rVV10 run on BiSb3P4S4 in P1 (remark: doubtful) finished: conduction-band effective mass = 0.31 m0
EAM (force field) run on W4Ag in I4/m (remark: without LO-TO splitting) finished: ω_max(Γ) = 214 cm⁻¹
PBEsol run on Sc2InAl2N5 in C2/m, +1% biaxial strain parallel to (001) finished: calculated energy band gap = 1.70 eV
HSE06 run on Sc2GaAlN4 in P4/mmm, at 5 GPa finished: relative volume variation = -2.090 %
PBEsol run on BaSrZn in P4/mmm finished: E_f = -0.11 eV/atom
OFR2 run on Hf2SnN in R3m finished: mean density of states in a window of roughly ±0.2 eV centred on E_F = 0.352 states/eV per atom, mean Fermi velocity ⟨v_F⟩ = 6.749 10⁵ m/s
HSE06 run on Ca2YN2 in C2/m finished: mean density of states in a window of roughly ±0.4 eV centred on E_F = 0.124 states/eV per atom
r2SCAN run on CoFeSb in P4/nmm (remark: doubtful: two programs disagree under PBEsol) finished: V/N = 15.8 Å3/atom
rev-vdW-DF2 run on MgAl2Se4 in R-3m finished: lowest optical phonon frequency at Γ (imaginary shown as negative) = 39.81 cm⁻¹
PBEsol run on AlB4N5 in I-4m2 finished: conduction-band effective mass = 0.50 m0
PBEsol run on Ba2InO3Cl in P4/nmm finished: lowest optical phonon frequency at Γ (imaginary shown as negative) = 38.96 cm⁻¹, relative permittivity ε_r (electronic contribution, averaged over directions) = 4.234, direction-averaged n(0) = 2.058, n_e − n_o = -0.018
r2SCAN run on Cd2InAl3O8 in R-3m finished: conduction-band effective mass = 0.29 m0
PBEsol+D3(BJ) run on Si3C in P-4m2 finished: calculated energy band gap = 0.00 eV
r2SCAN run on marcasite iron disulfide finished: lowest optical phonon frequency at Γ (imaginary shown as negative) = 211.7 cm⁻¹, κ_l,avg (300 K) = 55.95 W m-1 K-1, average lattice thermal conductivity of the isotopically pure crystal at room temperature = 60.78 W m-1 K-1; vs measured: FeS2 (pyrite, Pa-3): thermal conductivity = 38.9 W/(m K) (single crystal, 295 K)
LDA run on ScCo2ZnGe2 in P-3m1 finished: E_f = -0.52 eV/atom
BEEF-vdW run on PbMnF6 in R-3 (remark: doubtful: it includes the strain energy of another functional's geometry) finished: E_f = -2.51 eV/atom
PBEsol run on Cs2Na2SIBr in I4mm finished: conduction-band effective mass = 0.32 m0
r2SCAN run on Ti2Ga3B in Imm2 finished: E_f = -0.23 eV/atom
r2SCAN run on YPb2 in Cmcm, -0.75% biaxial strain in the (100) plane finished: V/N = 28.2 Å3/atom; vs measured: unstrained YPb2 (Cmcm): volume = 27.77 Å³/atom (diffraction)
r2SCAN run on Na2LaO6I in R-3, -2% biaxial strain parallel to (11-20) finished: energy relative to the unstrained structure = 6.470 meV atom⁻¹, mean in-plane stress σ_∥ (positive = tensile) = -3.860 GPa
HSE06 run on RhZnSn in F-43m finished: mean density of states in a window of roughly ±0.2 eV centred on E_F = 0.407 states/eV per atom, mean Fermi velocity ⟨v_F⟩ = 10.53 10⁵ m/s, Voigt–Reuss–Hill shear modulus = 25.81 GPa, Young's modulus E in the Hill approximation = 72.23 GPa, stiffness matrix element C11 = 149.5 GPa, stiffness matrix element C12 = 104.8 GPa
r2SCAN run on TeO2 (tellurium dioxide) in Fdd2 finished: V/N = 16.0 Å3/atom; vs measured: TeO2 (P41212): volume = 14.66 Å³/atom (diffraction)
AM05 run on Ta3Mn in Cmmm finished: mean density of states in a window of roughly ±0.2 eV centred on E_F = 0.881 states/eV per atom, mean Fermi velocity ⟨v_F⟩ = 4.306 10⁵ m/s
r2SCAN+rVV10 run on Ta2Si in I4/mcm finished: mean density of states in a window of roughly ±0.2 eV centred on E_F = 0.498 states/eV per atom